{"formula": "Cu4TiTe2S2", "sg": "Fmm2", "xc": "HSE06", "ΔH_f [eV atom⁻¹]": -0.56}
{"formula": "Li5CoN3", "sg": "Imm2", "xc": "r2SCAN", "ΔH_f [eV atom⁻¹]": -0.41}
{"formula": "GeS", "sg": "Pmc21", "xc": "DD-r2SCANH with spin-orbit coupling", "calculated band gap E_g [eV]": 1.15, "experiment": "GeS (Pnma): band gap 1.59 eV (single crystal, room-temperature absorption)"}
{"formula": "Cs3Li2AlAs2Te", "sg": "Cmme", "xc": "r2SCAN+rVV10", "crystal density [g/cc]": 4.35, "energy above the lowest-energy combination of other phases [meV/atom]": 16, "atomisation energy per atom [eV atom⁻¹]": 2.94}
{"formula": "SrInGe4N7", "sg": "P31c", "case": "no spin", "xc": "r2SCAN", "ΔH_f [eV atom⁻¹]": -0.35}
{"formula": "Li5CuCo3Si3O12", "sg": "Pc", "case": "(010) surface plane", "xc": "the study of adsorption in HSE06+D4 (starting from r2SCAN's structures)", "HSE06-D4 adsorption energy of CO [eV]": -1.24, "HSE06-D4 adsorption energy of H2O [eV]": -0.83, "E_ads(CO) − E_ads(H2O) (HSE06+D4) [eV]": -0.42}
{"formula": "BaSrTiO4", "sg": "P4/nmm", "xc": "the study of doping limits (r2SCAN, against HSE06's band edges)", "VBM-referenced Fermi energy at the hole-doping limit [eV]": 0.98}
{"formula": "La5Zn3P3O5Br2", "sg": "P4/nmm", "case": "(101) surface", "xc": "r2SCAN+rVV10", "remark": "perhaps lowered by a distortion", "specific surface energy [J/m^2]": 1.08}
{"formula": "Y5Ge3C", "sg": "P63/mcm", "case": "(10-12) surface plane", "xc": "PBEsol", "WF [eV]": 3.38}
{"formula": "Na4TeO5", "sg": "P-1", "xc": "r2SCAN", "ΔH_f [eV atom⁻¹]": -1.70}
{"formula": "Ca3AlP3", "sg": "Pnma", "xc": "HSE06", "calculated min. direct gap [eV]": 1.55}
{"formula": "AlCrVO7", "sg": "P-1", "case": "Cu interstitial (Cu_i)", "xc": "r2SCAN", "binding energy of a single interstitial Cu atom [eV]": -0.23, "lattice volume expansion due to a single copper interstitial [Å³]": -0.2, "change in total cell magnetisation on addition of one copper atom [μ_B]": 1}
{"formula": "Lu7Zr8N16", "sg": "R-3m", "xc": "r2SCAN", "crystal density [g/cc]": 9.18, "energy above the lowest-energy combination of other phases [meV/atom]": 46, "atomisation energy per atom [eV atom⁻¹]": 6.84, "D(E_F) [per eV per atom]": 0.18}
{"formula": "Sc2W2C3N", "sg": "R-3m", "xc": "r2SCAN", "crystal density [g/cc]": 9.70, "energy above the lowest-energy combination of other phases [meV/atom]": 79, "atomisation energy per atom [eV atom⁻¹]": 7.20, "D(E_F) [per eV per atom]": 0.34}
{"formula": "LiCa3AlAs2S2", "sg": "R3m", "xc": "r2SCAN", "r2SCAN-calculated ε_inf": 6.39}
{"formula": "RuPt4", "sg": "R-3m", "xc": "r2SCAN", "shear modulus μ [GPa]": 72, "modulus of elasticity in tension [GPa]": 199}
{"formula": "Co5Pt6Si", "sg": "P-3m1", "xc": "r2SCAN", "remark": "the magnetic order is undecided", "maximum on-site magnetic moment [μ_B]": 2.26, "magnetization [T]": 0.83, "magnitude of the spin polarisation P at the Fermi energy [%]": 62, "ferromagnetic stabilization energy relative to the lowest competing magnetic order [meV per magnetic atom]": 1}
{"formula": "Ho2W3O12", "sg": "R-3c", "xc": "r2SCAN", "ΔH_f [eV atom⁻¹]": -2.87}
{"formula": "LuB2C2", "sg": "P4/mbm", "xc": "r2SCAN", "volume [Å3/atom]": 9.7, "experiment": "volume 9.76 Å³/atom (diffraction)"}
{"formula": "Fe2MoSi", "sg": "Fm-3m", "xc": "r2SCAN", "ΔH_f [eV atom⁻¹]": -0.06}
{"formula": "GaAsO4", "sg": "I-4", "xc": "r2SCAN", "crystal density [g/cc]": 3.57, "energy above the lowest-energy combination of other phases [meV/atom]": 14, "atomisation energy per atom [eV atom⁻¹]": 4.43, "experiment": "GaAsO4 (hexagonal, P3121): density 4.2 g/cm³ (calculated from X-ray cell)"}
{"formula": "PaFeRu2", "sg": "I4/mmm", "xc": "r2SCAN", "volume [Å3/atom]": 16.1}
{"formula": "Pd2GaSn3", "sg": "Pcca", "case": "(101) surface plane", "xc": "r2SCAN", "specific surface energy [J/m^2]": 0.69}
{"formula": "Ca2Nb3Ge4", "sg": "P41212", "xc": "r2SCAN", "remark": "the magnetic order is undecided", "maximum on-site magnetic moment [μ_B]": 0.24, "magnetization [T]": 0.04, "magnitude of the spin polarisation P at the Fermi energy [%]": 5, "ferromagnetic stabilization energy relative to the lowest competing magnetic order [meV per magnetic atom]": 3.4}